{"compound": "Ta2O5", "space_group": "Cm", "system": "uniaxially strained by -0.8% along [001]", "method": "GGA-PBE", "volume [Å³/atom]": 13.1, "observed": "unstrained Ta2O5 (Pmmm): volume = 12.73 Å³/atom (diffraction)"}
{"compound": "GeO2", "space_group": "Pa-3", "system": "on the lattice of RuO2", "method": "DFT-LDA", "Poisson's ratio (Hill average)": 0.223, "longitudinal speed of sound in a polycrystal [km/s]": 7.691, "transverse speed of sound in a polycrystal [km/s]": 4.591, "elastic Debye temperature [K]": 722.7, "observed": "unstrained GeO2 (amorphous): Poisson's ratio = 0.21, longitudinal speed of sound = 3.61 km/s (290 K), Debye temperature = 309 K (low-temperature limit); unstrained GeO2 (rutile, P42/mnm): transverse speed of sound = 4.9 km/s (298 K)"}
{"compound": "YScTa2O8", "space_group": "P2", "method": "SevenNet-l3i5 (machine-learned potential)", "formation energy [eV/atom]": -3.21}
{"compound": "RbLi2CuS2", "space_group": "P-6m2", "method": "GGA-PBEsol", "volume [Å³/atom]": 19.5}
{"compound": "In2Ga2Sb3As", "space_group": "R3m", "method": "rev-vdW-DF2", "formation energy [eV/atom]": -0.12}
{"compound": "tetragonal BaNi2As2", "system": "uniaxially strained by -1% along [001]", "method": "MACE-MPA-0 (machine-learned potential)", "energy relative to the unstrained cell [meV/atom]": 0.263, "uniaxial stress, positive in tension [GPa]": -0.424}
{"compound": "ordered WSe0.25S1.75", "space_group": "Cm", "method": "r2SCAN+D3(BJ)", "volume [Å³/atom]": 18.3}
{"compound": "ordered ZnS0.5Se0.5", "space_group": "P-4m2", "system": "ε_biax = +2% in the (001) plane, all other strains zero", "method": "GGA-PBE", "remark": "without LO-TO splitting", "highest zone-center phonon [cm-1]": 254}